| crystal | space group | method | heat of formation [eV/atom] | lab value |
|---|---|---|---|---|
| Co1 Ge3 La1 | I4mm | r²SCAN+rVV10 | -0.6 | - |
| NiAs-type PtSn | - | r²SCANh | -0.7 | formation enthalpy -117.2 kJ/mol (298 K, direct calorimetry) |